Sn3TeSe5 (R3) | rVV10 | mean atomic volume: 28 Å³ per atom
GdNSn (P4/nmm, tetragonal), at 2 GPa | DFT (r2SCAN) | net spin moment: 2.2 μ_B/atom
Cd4Se2Te3Zn (R3m, rhombohedral), on the lattice of Hg4ZnSe2Te3 | DFT-PBEsol | minimum optical phonon frequency ω_min at the Γ point (imaginary modes negative): 22.18 cm⁻¹
CdHgS2 (R3m, rhombohedral) | DFT (r2SCAN) | minimum optical phonon frequency ω_min at the Γ point (imaginary modes negative): 28.85 cm⁻¹ | in-plane (⊥ c) lattice thermal conductivity at room temperature: 1.864 W/m-K
CdGe3I8 (R-3m, rhombohedral) | rVV10 | mean atomic volume: 37 Å³ per atom
AgCu2Ti (I4/mmm, tetragonal), on the lattice of TiRhCu2 | DFT (LDA) | electronic DOS in a window of about ±0.2 eV centered on the Fermi energy: 0.806 states/eV per atom | average Fermi velocity: 2.543 10⁵ m/s
AlLu3N (Pm-3m, cubic) | LAK | electronic DOS in a window of about ±0.2 eV centered on the Fermi energy: 0.371 states/eV per atom
As5GaSc4 (Imm2, orthorhombic) | AM05 (remark: doubtful: it includes the strain energy of another functional's geometry) | formation enthalpy: -0.7 eV atom⁻¹
VRh2Ag (Ama2) | hybrid DFT (HSE06) | calculated band gap: 0.0 eV
RuZr3 (Immm, orthorhombic) | DFT (r2SCAN) | electronic DOS in a window of about ±0.2 eV centered on the Fermi energy: 0.923 states/eV per atom | average Fermi velocity: 3.392 10⁵ m/s
Ge4PdPt3Zr4 (P-43m, cubic) | DFT (r2SCAN) | mean atomic volume: 19 Å³ per atom
sodium lutetium sulfide (R-3m, rhombohedral), +1.5% biaxial strain in the (0001) plane | DFT-PBEsol (remark: without LO-TO splitting) | highest Γ-point phonon frequency: 275 cm⁻¹
TaW3 (R-3m, rhombohedral), on the lattice of W3Fe | PET-OMat-S (machine-learned potential) | maximum phonon frequency at Γ (simulation cell): 236.5 cm⁻¹
NbSn2Te6 (C2/m, monoclinic) | optB86b-vdW (remark: doubtful: it includes the strain energy of another functional's geometry) | formation enthalpy: -0.2 eV atom⁻¹
SnCdSeTe (Pm), on the lattice of SnZnSeTe | HISS (remark: doubtful) | calculated band gap: 0.6 eV
zinc telluride (P6422, hexagonal), -2.4% biaxial strain in the (11-20) plane | hybrid DFT (HSE06) | mean atomic volume: 25 Å³ per atom [measured: unstrained ZnTe (F-43m): volume 28.08 Å³/atom (diffraction)]
AuCu (I41/amd, tetragonal) | hybrid DFT (HSE06) | mean atomic volume: 15 Å³ per atom [measured: AuCu (P4/mmm): volume 14.39 Å³/atom (diffraction)]
Ca2CdSe6Zn3 (P3m1, trigonal) | DFT (r2SCAN) | calculated band gap: 1.7 eV
GeS8Sn3 (P1, triclinic) | DFT-PBEsol | total (electronic + ionic) dielectric constant: 10
Br4Cs2I2Te (I4/mmm, tetragonal) | DFT-PBEsol | K0: 11 GPa
HfSnO4 (Cmmm) | DFT-PBEsol | calculated band gap: 2.3 eV
4Hb-tantalum disulfide, -0.75% biaxial strain in the (11-20) plane | r²SCAN+D3(BJ) | mean atomic volume: 19 Å³ per atom [measured: unstrained TaS2 (Fmm2): volume 35.06 Å³/atom (diffraction)]
Be2Li2PSb (P4mm, tetragonal) | DFT (r2SCAN) | electron effective mass: 0.32 m_e
SSe3TeZn5 (Imm2, orthorhombic) | DFT (r2SCAN) | formation enthalpy: -0.8 eV atom⁻¹